DFT (LDA) gives Sc₂Ge₂Se₅ (space group P-3m1, no. 164) a V/N of 22.2 A^3/atom. MACE-MPA-0 (machine-learned potential) gives Sr3Pt2O7 (space group C2/m) a V/N of 14.0 A^3/atom. DFT (LDA) predicts that L10 AuCu (under biaxial strain of +0.5% in the (001) plane) has a V/N of 13.8 A^3/atom. In experiments on unstrained AuCu (P4/mmm), the volume is 14.39 Å³/atom (diffraction). GFN1-xTB (tight binding) gives ZrGeSi₄N₈ (space group Pm, no. 6) (under biaxial strain of -1.2% in the (001) plane) a V/N of 11.8 A^3/atom. DFT-PBEsol gives Pb₃SiGe₄ (space group P3m1, no. 156) (uniaxial strain ε = +1.5% along [1-100]) a V/N of 28.9 A^3/atom. DFT-r2SCAN predicts that MnCo₂ (space group P-3m1, no. 164) (at 2.5 GPa) has a V/N of 10.0 A^3/atom. DFT-r2SCAN predicts that Zr₃HfO₈ (space group P4/mmm, no. 123) (at 4.5 GPa) has a V/N of 10.8 A^3/atom. DFT-PBEsol gives Zr₂GeSiO₈ (space group I-4, no. 82) (under biaxial strain of -1% in the (001) plane) a V/N of 10.0 A^3/atom. rev-vdW-DF2 predicts that Ge₂Ga₂Te₅ (space group P-3m1, no. 164) (under biaxial strain of -1.5% in the (0001) plane) has a V/N of 26.8 A^3/atom. DFT-PBEsol gives SiGe3O8 (space group C2) a V/N of 14.7 A^3/atom. DFT-PBE predicts that ScGaN₂ (space group R-3m, no. 166) has a V/N of 10.7 A^3/atom. PET-MAD-S 1.6 (machine-learned potential) predicts that Sc₂AlBiO₆ (space group R3, no. 146) (under biaxial strain of -2% in the (0001) plane) has a V/N of 11.3 A^3/atom. PET-OMAD-S (machine-learned potential) gives LiMgF₂ (space group P4/mmm, no. 123) (at 10 GPa) a V/N of 11.3 A^3/atom. optB88-vdW predicts that t-tellurium has a V/N of 35.3 A^3/atom. Experimentally, it has a volume of 33.99 Å³/atom (diffraction). RPBE+D3 gives aluminum nitride (AlN) a V/N of 10.5 A^3/atom. Experiment gives AlN (P63mc) a volume of 10.43 Å³/atom (diffraction). MACE-MPA-0 (machine-learned potential) gives Mg₂SSe (space group P-4m2, no. 115) a V/N of 25.2 A^3/atom. r2SCAN+D3(BJ) predicts that paraelectric SbSI (space group Pnma) has a V/N of 30.1 A^3/atom. In the lab, it shows a volume of 29.49 Å³/atom (diffraction). DFT-PBEsol predicts that Ba2SrCaTi4O12 (space group I4/mmm) (-1% biaxial strain in the (110) plane) has a V/N of 12.0 A^3/atom. r2SCAN+D3(BJ) gives BeBrCl (space group Ima2, no. 46) a V/N of 24.2 A^3/atom. optB88-vdW gives CSi3 (space group Fmm2) a V/N of 16.1 A^3/atom. DFT-r2SCAN gives BaSrZr₂O₆ (space group Imm2, no. 44) (uniaxial strain ε = +2.4% along [001]) a V/N of 14.6 A^3/atom. Stillinger-Weber (force field) predicts that Cd₈SSe₇ (space group Pm, no. 6) has a V/N of 27.3 A^3/atom. DFT-PBE gives rock-salt SrS (space group Fm-3m) a V/N of 27.8 A^3/atom. When it is measured, the volume is 27.26 Å³/atom (diffraction). DFT-r2SCAN gives SnWO₅ (space group Pmc2₁, no. 26) (uniaxial strain ε = +1% along [001]) a V/N of 15.9 A^3/atom. DFT-r2SCAN gives BaMg₁₄Ga (space group Amm2, no. 38) (under biaxial strain of +1% in the (010) plane) a V/N of 24.5 A^3/atom. DFT-PBE gives TaNbN₂ (space group P-6, no. 174) a V/N of 11.6 A^3/atom. rVV10 gives HfTiIr₂Si₄ (space group Pm, no. 6) (uniaxial strain ε = -1% along [010]) a V/N of 15.1 A^3/atom. DFT-PBE predicts that AgCuSnBi (space group P3m1, no. 156) has a V/N of 23.1 A^3/atom. rev-vdW-DF2 predicts that As2I2F11 (space group C2) has a V/N of 16.8 A^3/atom. DFT (LDA) gives Ga₃PAsSb (space group P3m1, no. 156) (under biaxial strain of +0.75% in the (0001) plane) a V/N of 23.4 A^3/atom. r2SCAN+D3(BJ) gives SnPt₂S₃Se₃ (space group P3m1, no. 156) (uniaxial strain ε = +0.75% along [11-20]) a V/N of 21.3 A^3/atom. DFT (LDA) gives epsilon-dititanium nitride a V/N of 11.8 A^3/atom. In experiments on Ti2N (P42/mnm), the volume is 12.37 Å³/atom (diffraction).